Simulation summary

[PBEsol0] Al2AsSb (space group P3m1), on the lattice of Ga2AsSb: calculated E_gap = 1.61 eV
[HSE06@PBE] NaLiY2S4 (space group Cm): calculated E_gap = 2.81 eV
[DFT-PBEsol] Tl2SnPbI6 (space group P4/mmm): calculated E_gap = 0.44 eV
[DFT (LDA)] Ni2GeNb (space group Pmmn): calculated E_gap = 0.00 eV
[AM05] LaHg2 (space group P6/mmm), -3% biaxial strain in the (0001) plane: calculated E_gap = 0.00 eV
[HSEsol] LiCuInGaO4 (space group P3m1): calculated E_gap = 1.42 eV
[DFT-r2SCAN] SiH (space group P-3m1), -1% biaxial strain in the (0001) plane: calculated E_gap = 2.18 eV
[HSE06@PBE] T2-phase NaNbO3: calculated E_gap = 3.63 eV [experiment: NaNbO3 (Pbcm): band gap = 3.4 eV (photoconductivity)]
[DFT-PBEsol] ZrSe2 (space group P-3m1): calculated E_gap = 0.00 eV [experiment: band gap = 1.1 eV (1T)]
[WC] GeSb2Te4, nanosheet: calculated E_gap = 0.39 eV
[DFT-PBE] NaMnAsO4 (space group Pnma) (remark: not the ground state): calculated E_gap = 0.75 eV
[DFT-r2SCAN] InAl2N3 (space group P3m1), on the lattice of GaAl2N3: calculated E_gap = 1.99 eV
[vdW-DF-cx] LaIr3 (space group R-3m), +2% uniaxial strain along [1-100]: calculated E_gap = 0.00 eV [experiment: unstrained LaIr3 (R-3m): band gap = 0 eV (a metal, no gap)]
[DFT-PBEsol] NaBTe2 (space group Amm2): calculated E_gap = 0.00 eV
[WC] SrNi2Ge2 (space group I4/mmm), on the lattice of LaNi2Ge2: calculated E_gap = 0.00 eV [experiment: unstrained SrNi2Ge2 (ThCr2Si2 type, I4/mmm): band gap = 0 eV (a metal, no gap)]
[LAK] MnRuAs (space group P-62m), -3% biaxial strain in the (0001) plane: calculated E_gap = 0.00 eV
[GW (G₀W₀@PBE)] LiI (space group P63mc): calculated E_gap = 6.36 eV [experiment: LiI (P63mc): optical gap = 6.12 eV (film, exciton spectrum)]
[DFT-r2SCAN] AlGaN2 (space group P3m1): calculated E_gap = 3.21 eV
[DFT-HSE06] In2SeS (space group P-3m1): calculated E_gap = 1.21 eV
[GFN1-xTB (tight binding)] Ge7Si (space group Cmm2), +1% biaxial strain in the (001) plane: calculated E_gap = 0.00 eV
[DFT-HSE06] LaY2AlO6 (space group Pmn21): calculated E_gap = 5.23 eV
[DFT-HSE06] GeBiSbTe4 (space group R3m), +2% biaxial strain in the (0001) plane (remark: doubtful: the step to a band edge, which was taken from another method's bands, may not hold here): calculated E_gap = 0.25 eV [experiment: unstrained GeBiSbTe4 (trigonal, R-3m): band gap = 0.2 eV]
[HSE06@PBE] In4SiGe3O14 (space group R-3m): calculated E_gap = 2.75 eV
[HSE06@PBE] GeTe, nanosheet: calculated E_gap = 1.21 eV
[optB88-vdW] Rh2NiCu (space group Cm), +1.5% uniaxial strain along [100]: calculated E_gap = 0.00 eV
[HSE03] BiSbO2Se2 (space group Cmmm): calculated E_gap = 0.00 eV
[PBE0] WSe3 (space group P4/ncc): calculated E_gap = 1.77 eV
[DFT-r2SCAN] BaPbSn2O6 (space group Amm2), -4.5% biaxial strain in the (100) plane: calculated E_gap = 2.56 eV
[DFT-r2SCAN] YScGa2O6 (space group P-3m1), -1.5% biaxial strain in the (10-10) plane: calculated E_gap = 3.40 eV
[DFT-PBE] LuBiAl2O6 (space group P4/mmm), at 7.5 GPa: calculated E_gap = 2.98 eV
[DFT (LDA)] ZrWSn2Se4S4 (space group C2/m), +1.5% biaxial strain in the (100) plane: calculated E_gap = 0.00 eV
[rev-vdW-DF2] FeBNP (space group P-6m2) (remark: not the ground state): calculated E_gap = 0.00 eV